First-principles data

## Al2 In1 P3 [P3m1], at 3 GPa
r²SCAN results
remark: without LO-TO splitting
ω_max(Γ): 463 cm⁻¹

## Mg1 Ti5 [P6̄m2]
PBEsol results
remark: without LO-TO splitting
ω_max(Γ): 271 cm⁻¹

## 2H-niobium disulfide [P6₃/mmc], uniaxially strained by +1% along [112̄0]
GFN1-xTB (tight binding) results
remark: doubtful: it relaxed to a cell whose proportions differ from the given one's by over 8%; without LO-TO splitting
ω_max(Γ): 349 cm⁻¹
measured: unstrained NbS2 (3-layer polytype, R3m): highest zone-centre phonon 450 cm⁻¹ (Raman spectroscopy)

## Ca4PbTe5 [I4/mmm], at 1 GPa
r²SCAN results
remark: without LO-TO splitting
ω_max(Γ): 193 cm⁻¹

## Al5 Rh4 Ru1 [P4/mmm]
r²SCAN results
remark: without LO-TO splitting
ω_max(Γ): 414 cm⁻¹

## S1 Se1 Te4 Zn6 [I222], -1.6% equibiaxial strain in (010)
Stillinger-Weber (force field) results
remark: doubtful: it relaxed to a cell whose proportions differ from the given one's by over 8%; without LO-TO splitting
ω_max(Γ): 393 cm⁻¹

## Nb2Ti3Mn [R-3m]
SevenNet-l3i5 (machine-learned potential) results
remark: doubtful: it relaxed to a cell whose proportions differ from the given one's by over 8%; without LO-TO splitting
ω_max(Γ): 315 cm⁻¹

## Be2 Cd1 Hg1 Te4 [I4̄]
HSE06 results
remark: without LO-TO splitting
ω_max(Γ): 458 cm⁻¹

## Cs2SnCl4Br2 [I4/mmm]
PET-MAD-S 1.6 (machine-learned potential) results
remark: without LO-TO splitting
ω_max(Γ): 283 cm⁻¹

## Ba1 H1 I1 S1 [P6₃mc]
r²SCAN results
remark: without LO-TO splitting
ω_max(Γ): 2693 cm⁻¹

## F6 Ni1 Zr1 [Fm3̄m], +0.75% equibiaxial strain in (001)
PBE0-1/3 results
remark: without LO-TO splitting
ω_max(Γ): 667 cm⁻¹

## arsenic trioxide [P4̄2₁c]
PBEsol results
remark: without LO-TO splitting
ω_max(Γ): 756 cm⁻¹
measured: As2O3 (P21/c): highest zone-centre phonon 814 cm⁻¹ (Raman)

## γ-Sr₂GeSe₄, -2.25% equibiaxial strain in (001)
PBEsol results
remark: without LO-TO splitting
ω_max(Γ): 280 cm⁻¹

## stannite Cu₂CdSiTe₄, +1% equibiaxial strain in (001)
PET-OMAD-S (machine-learned potential) results
remark: without LO-TO splitting
ω_max(Γ): 342 cm⁻¹

## N1 Sc1 Ti1 [P6̄m2], fixed ScZrN cell
PET-OMat-S (machine-learned potential) results
remark: without LO-TO splitting
ω_max(Γ): 548 cm⁻¹

## CsCl-type TiCo, +3% biaxial strain parallel to (110), zero out-of-plane strain
r²SCAN results
remark: without LO-TO splitting
ω_max(Γ): 228 cm⁻¹

## Au3Sn [Pmmn]
PET-OMAD-S (machine-learned potential) results
remark: without LO-TO splitting
ω_max(Γ): 143 cm⁻¹

## Na1 Rb1 Se2 Zn1 [I4̄m2]
PBEsol results
remark: without LO-TO splitting
ω_max(Γ): 280 cm⁻¹

## zinc-blende MgSe [F-43m], +1.2% biaxial strain in the (001) plane
PBEsol results
remark: without LO-TO splitting
ω_max(Γ): 271 cm⁻¹

## L12 TaCo3 [Pm-3m]
HISS+SOC results
remark: without LO-TO splitting
ω_max(Γ): 328 cm⁻¹

## Cd4 Mg1 S3 Te2 [R3m]
r²SCAN results
remark: without LO-TO splitting
ω_max(Γ): 359 cm⁻¹

## Mo2 Se1 Te3 [Pm], uniaxially strained by +1.5% along [100]
rVV10 results
remark: without LO-TO splitting
ω_max(Γ): 291 cm⁻¹

## C1 Si3 Sn2 [Imm2], +1.5% biaxial strain parallel to (100), zero out-of-plane strain
r²SCAN results
remark: without LO-TO splitting
ω_max(Γ): 504 cm⁻¹

## Co1 Cu1 Ni1 Sn2 [P3m1], +2% equibiaxial strain in (112̄0)
CHGNet 0.3.0 (machine-learned potential) results
remark: without LO-TO splitting
ω_max(Γ): 200 cm⁻¹